| compound | space group | system | experimental value | method | V/N [Å^3/atom] |
|---|---|---|---|---|---|
| Mg-Cu-Sn compound MgCuSn | F-43m | - | volume = 20.09 Å³/atom (diffraction) | GGA-PBEsol | 19.4 |
| ordered ZnSe$_{0.5}$S$_{0.5}$ | P3m1 | 2:2 superlattice | - | CHGNet 0.3.0 (machine-learned potential) | 21.9 |
| AlInP$_{2}$S$_{2}$Zn$_{2}$ | R3m | 1:1 superlattice | - | BLYP | 23.5 |
| MnFeCoNi2 | Pc | 2 + 2 superlattice | - | MEAM (force field) | 11.4 |
| BaNbO$_{6}$SrTi | P4/mmm | 2:2 superlattice | - | GGA-PBEsol | 12.8 |
| niobium tungsten sulfide NbWS$_{4}$ | P-6m2 | - | - | PBE+D3(BJ) | 18.0 |
| α-ThSi2-type lanthanum disilicide | - | - | - | PET-MAD-S 1.6 (machine-learned potential) | 21.5 |
| As$_{2}$Ga$_{3}$In$_{3}$P$_{2}$Sb$_{2}$ | Pmm2 | 1:1 superlattice | - | r2SCAN meta-GGA | 26.6 |